Computed values

| Compound | Symmetry | Case | Functional | Result | experiment |
|---|---|---|---|---|---|
| FeNaSiF7 | #74 | element: Na | r2SCAN | hull distance of the fully Na-depleted structure 65 meV/atom | - |
| Ba3SiO3 | P4/nbm | - | r2SCAN | total magnetic moment per atom 0.00 μB/atom | - |
| niobium oxynitride | #14 | - | HSE06 | computed minimum direct energy gap 1.83 eV; mass per unit volume 5.28 g/cc | - |
| Zr2Li6O7 | #15 | - | HSE06 | computed energy gap 5.70 eV | - |
| WNiNaCl6 | #17 | - | r²SCAN+U+rVV10 | mass per unit volume 3.70 g/cc; formation energy with respect to competing phases 79 meV/atom | - |
| LaMn2AsF4 | I-4m2 | - | r²SCAN+U | total magnetic moment per atom 0.00 μB/atom | - |
| ReCoO4 | #65 | - | r²SCAN+U+rVV10 | ΔEf -1.61 eV/atom | - |
| SrPbF6 | R-3 | - | HSE06 | computed energy gap 5.82 eV | - |
| InBa2BS5 | #26 | - | r2SCAN | mass per unit volume 3.94 g/cc; formation energy with respect to competing phases 19 meV/atom; cohesion energy 4.57 eV/atom | - |
| Mg2ZnP2 | P3m1 | - | r²SCAN+rVV10 | volume per atom 18.1 A^3/atom | - |
| Yb3Al2O5F2 | I4/mmm | - | the Hubbard-I limit (on PBEsol, with multiplets scaled to measurement) | f-ion oxidation state (Hubbard-I) 2 | - |
| AgTlF6 | #2 | - | r2SCAN | mass per unit volume 6.51 g/cc; formation energy with respect to competing phases 36 meV/atom; cohesion energy 2.83 eV/atom | - |
| VMgCsO4 | #216 | - | HSE06 | computed energy gap 5.35 eV | - |
| sodium nickel oxide | #15 | - | r²SCAN+U | mass per unit volume 4.83 g/cc; formation energy with respect to competing phases 15 meV/atom | NaNiO2 (monoclinic low-temperature form, C2/m): density 4.72 g/cm³ |
| PdBaH3 | #221 | - | r2SCAN | volume per atom 12.5 A^3/atom | - |
| Fe2BaS4 | #97 | - | r2SCAN | ΔEf -1.17 eV/atom | - |
| Ta5Re3Ni4 | P4/mmm | - | r2SCAN | mass per unit volume 16.14 g/cc; formation energy with respect to competing phases 8 meV/atom; cohesion energy 7.16 eV/atom; electronic DOS g(EF) 0.33 per eV per atom | - |
| beta-boron trioxide | - | - | TASK | computed direct–fundamental bandgap difference (TASK) 0.19 eV | - |
| MoTlCl4 | #12 | - | PBEsol | W (frontier d-orbital bandwidth) 1.43 eV; t_max (frontier d bands) 0.497 eV; spread of the on-site energies of the frontier d orbitals 0.12 eV | - |
| BeCuK2PSe | #62 | - | the learned potential PET-MAD, at its own relaxed structure and not DFT's | volume after relaxation with a machine learning potential 22.46 A^3/atom; E_f (MLIP energies, MLIP-relaxed geometries) -0.707 eV/atom; ML-potential decomposition energy (negative if stable, all structures relaxed with the same potential) 88 meV/atom | - |
| AlAg2Sc | #225 | - | r2SCAN | computed energy gap 0.00 eV | - |
| Pt3Al | Pm-3m | - | r2SCAN | elastic shear modulus 101 GPa; elastic modulus 266 GPa | - |
| RuMnF6 | #2 | - | r2SCAN | largest atomic magnetic moment 4.00 μB; magnetization 0.34 T | - |
| ReNCl2 | #44 | - | rev-vdW-DF2 | mass per unit volume 5.80 g/cc; formation energy with respect to competing phases 180 meV/atom | - |
| GaAuMg | #189 | - | PBE | elastic shear modulus 28 GPa; elastic modulus 75 GPa | - |
| SrIn4 | C2/m | - | r2SCAN | electronic DOS g(EF) 0.16 per eV per atom | - |
| alpha-beryllium nitride | - | - | HSE06 | computed minimum direct energy gap 4.57 eV | Be3N2 (Ia-3): band gap 3.8 eV (film, ellipsometry) |
| tetragonal potassium manganese fluoride | #140 | - | r²SCAN+U | total magnetic moment per atom 0.00 μB/atom | - |
| BaSr2Ti2O7 | I4/mmm | no spin | r2SCAN | elastic shear modulus 90 GPa; elastic modulus 225 GPa | - |
| AlV2(101) surface | #139 | - | r2SCAN | surface energy γ 2.25 J/m^2 | - |
| Be3Tc2B | #194 | - | r2SCAN | bulk modulus 256 GPa | - |
| Co2BaSi2 | #139 | - | r2SCAN | total magnetic moment per atom 0.00 μB/atom | - |